PBEsol predicts that cubic scandium fluoride (ScF3) [#221] (compare: structure) has a PBEsol equilibrium volume of 16.25 Å3/atom and an energy of formation ΔEf (GGA-PBEsol) of -3.971 eV per atom. In the lab, it shows a volume of 16.15 Å³/atom (300 K, diffraction) and a formation enthalpy of -4.222 eV/atom (298 K).